Computed values

Calculations on K2SiP2 [No. 72] with r2SCAN+D3(BJ) yield a calculated band gap of 1.53 eV.

Experiment gives unstrained TiO2 (anatase, I41/amd) a band gap of 3.3 eV (298 K, stated as direct). Calculations on anatase TiO2 [No. 141] (+0.8% uniaxial strain along [001]) with DFT (PBEsol) yield a calculated band gap of 2.15 eV.

Calculations on α-CO (at 1.5 GPa) with HSE06+D3 yield a calculated band gap of 7.61 eV.

Calculations on Au10SnGe [No. 2] with r2SCAN meta-GGA yield a calculated band gap of 0.00 eV.

With HSE06+D3(BJ), we obtain for HfSn2S4Se2 [No. 8] (+2.4% biaxial strain in the (001) plane) a calculated band gap of 0.99 eV.

With evGW0@r2SCAN, we obtain for AgCuMgSnTe4 [I-4] a calculated band gap of 0.66 eV.

With HSE06 hybrid DFT, we obtain for Hf2SnPtSe8 [No. 156] a calculated band gap of 0.69 eV.

Calculations on Ti4Pt4In2BiSb [No. 82] (+4.5% uniaxial strain along [110], other dimensions held) with r2SCAN+D3(BJ)-ATM yield a calculated band gap of 0.76 eV.

With HISS, we obtain for CuAsS2 [Pnma] (on the lattice of CuSbS2) a calculated band gap of 0.80 eV.

Calculations on MgTiAg4 [Cmmm] with r2SCAN meta-GGA yield a calculated band gap of 0.00 eV.

Experiment gives Ba2ScTaO6 (Fm-3m) a band gap of 4.66 eV (powder, diffuse reflectance). Calculations on Ba2ScTaO6 [No. 12] with DFT (PBEsol) yield a calculated band gap of 3.08 eV.

Calculations on In2BiSbS6 [No. 31] (+1.5% biaxial strain in the (100) plane, other dimensions held) with evGW@r2SCAN yield a calculated band gap of 2.67 eV.

With ωB97X, we obtain for BaAs2P [No. 12] a calculated band gap of 5.22 eV.

With GW (G₀W₀@r2SCAN), we obtain for AlSiP [P3m1] (-4.5% uniaxial strain along [0001]) a calculated band gap of 1.44 eV.

With vdW-DF-C09, we obtain for SrCaAuAs [No. 216] a calculated band gap of 0.32 eV.

With HSE12, we obtain for Ca2La2CuAgP4 [No. 8] a calculated band gap of 1.05 eV.

With GLLB-SC, we obtain for CsKLi2ZrSe4 [No. 3] (-2% uniaxial strain along [100]) a calculated band gap of 4.27 eV.

With HSE06 hybrid DFT, we obtain for Rb2TeCl4I2 [No. 87] a calculated band gap of 2.55 eV.

Calculations on Cu3PtGa4 [No. 123] (on the lattice of Ir3PtGa4) with DFT (PBEsol) yield a calculated band gap of 0.00 eV.

Experimentally, ZrSiO4 (phase not stated) has a band gap of 6.5 eV. Calculations on ZrSiO4 [No. 186] with PBEsol+U yield a calculated band gap of 5.02 eV.

With HSE06 hybrid DFT, we obtain for In4AlAs5 [No. 119] a calculated band gap of 0.77 eV.

With MN12-SX, we obtain for CdZn3Se3Te [No. 8] a calculated band gap of 1.24 eV.

As measured, CuAlSe2 (I-42d) has a band gap of 2.6 eV. Calculations on chalcopyrite CuAlSe2 [I-42d] with r2SCAN+D3(BJ)-ATM yield a calculated band gap of 1.57 eV.

With DD-r2SCANH, we obtain for Ba3Sc4O9 [No. 148] (+4.5% biaxial strain in the (11-20) plane) a calculated band gap of 5.65 eV.